Computed values

formula & space group & system & method & cell volume per atom [Å3/atom] & measured \\
\hline
CdMg$_{4}$SSe$_{4}$ & Imm2 & - & PET-MAD-S 1.6 (machine-learned potential) & 26.1 & - \\
GeSi$_{2}$O$_{6}$ & C2 & - & SevenNet-l3i5 (machine-learned potential) & 13.7 & - \\
Ti$_{3}$MoSi$_{4}$ & Pm & +2% axial strain in the [010] direction & PBE & 14.8 & - \\
orthorhombic ZnSiN$_{2}$ & - & - & PBE & 10.6 & - \\
GeSiO$_{4}$ & P2$_{1}$2$_{1}$2 & under an applied pressure of 4 GPa & rigid-ion Morse (force field) & 8.7 & - \\
SnSiO$_{4}$ & C2 & -1% axial strain in the [100] direction & PBE & 18.7 & - \\
Cs2TlBiBr6 & Fm-3m & -0.8% biaxial strain in the (001) plane & PBE & 43.6 & - \\
ZnO & - & - & PBE+D3(BJ) & 12.1 & volume = 11.90 Å³/atom (298 K, diffraction) \\
Mo$_{2}$N & I4$_{1}$/amd & -1% equibiaxial strain in (001) & PBEsol & 11.7 & unstrained Mo2N (I41/amd): volume = 11.76 Å³/atom (diffraction) \\
WMoS$_{2}$Se$_{2}$ & P$\bar{6}$m2 & -3.6% equibiaxial strain in (0001) & rev-vdW-DF2 & 18.2 & - \\
BAlSb$_{2}$ & R3m & +1% equibiaxial strain in (0001) & PBE+D3(BJ) & 23.7 & - \\
SnSi$_{4}$C$_{5}$ & P3m1 & +3% axial strain in the [1$\bar{1}$00] direction & PBEsol & 11.6 & - \\
LiPbTiH$_{6}$ & I$\bar{4}$m2 & - & PBE & 11.6 & - \\
Ti & R$\bar{3}$m & - & PBEsol & 16.7 & Ti (P63/mmc): volume = 17.66 Å³/atom (diffraction) \\
orthorhombic SrSnO$_{3}$ & Pnma & under an applied pressure of 2.5 GPa & PET-MAD-S 1.6 (machine-learned potential) & 13.1 & SrSnO3 (Pnma) at ambient pressure: volume = 13.07 Å³/atom (diffraction) \\
In$_{2}$GaP$_{2}$As & P$\bar{3}$m1 & - & LDA & 19.3 & - \\
CsCl-type MnRh & - & +2% equibiaxial strain in (001) & PBE & 14.3 & unstrained MnRh (Pm-3m): volume = 14.20 Å³/atom (diffraction) \\
KCoV$_{2}$O$_{7}$ & P2/c & - & PBE+U & 12.3 & - \\
Al2AsSb & P-4m2 & P-4m2 order & PBEsol & 26.0 & - \\
CdTe & - & +1.5% equibiaxial strain in (001) & r²SCAN+D3(BJ) & 34.7 & unstrained CdTe (F-43m): volume = 34.01 Å³/atom (diffraction) \\
YAlO$_{3}$ & R$\bar{3}$c & - & PBE & 10.4 & YAlO3 (P63/mmc): volume = 12.34 Å³/atom (diffraction) \\
Hf$_{2}$Ge & I4/mcm & - & PBE & 19.5 & - \\
Ag$_{2}$InTaO$_{5}$ & P4mm & under an applied pressure of 5 GPa & PET-OMAD-S (machine-learned potential) & 13.6 & - \\
SnGeSi$_{2}$P$_{4}$ & I$\bar{4}$ & - & PET-OMat-S (machine-learned potential) & 21.1 & - \\
InGa$_{2}$AlSb$_{4}$ & R3m & - & PBE & 31.7 & - \\
GeSiC2 & R3m & -0.5% biaxial strain in the (11-20) plane & GFN1-xTB (tight binding) & 11.7 & - \\
Mg$_{4}$Se$_{3}$Te & P3m1 & - & PBE & 28.7 & - \\
HfTiO$_{4}$ & P$\bar{4}$2$_{1}$m & +2.4% equibiaxial strain in (001) & PBEsol & 11.8 & - \\
In$_{4}$S$_{3}$Te$_{3}$ & C2/m & - & LDA & 26.4 & - \\
GaAl$_{3}$O$_{6}$ & R$\bar{3}$ & R$\bar{3}$ atomic arrangement with 50% mixed pairs & PBE & 9.1 & - \\
PbSn & R$\bar{3}$m & CuPt-type input structure & PET-OMAD-S (machine-learned potential) & 28.1 & - \\
Cu & - & - & PBE & 12.1 & volume = 11.81 Å³/atom (diffraction) \\